Calculated properties

| Formula | Symmetry | Case | expt. | Theory | Calculated energy gap [eV] |
|---|---|---|---|---|---|
| SrSiN₂ | R3̄m | - | SrSiN2 (P21/c): band gap 4.2 eV (powder, diffuse reflectance) | DFT-HSE06 | 1.37 |
| TcH | Fm3̄m | - | - | DFT-r2SCAN | 0.00 |
| Be4IBrF6 | Cm | - | - | DFT-HSE06 | 5.94 |
| CeNiAsN | P4/nmm | - | - | DFT-r2SCAN | 0.00 |
| K₂NaBP₂ | C2/m | - | - | DD-r2SCANH | 3.35 |
| RbHSe | P6₃mc | - | - | DFT-HSE06 | 3.68 |
| hexagonal GeSb2Te4 | R-3m | start: r²SCAN | - | GW (G0W0@r2SCAN) | 0.55 |
| InSbBr₆ | C2 | - | - | DFT-HSE06 | 2.87 |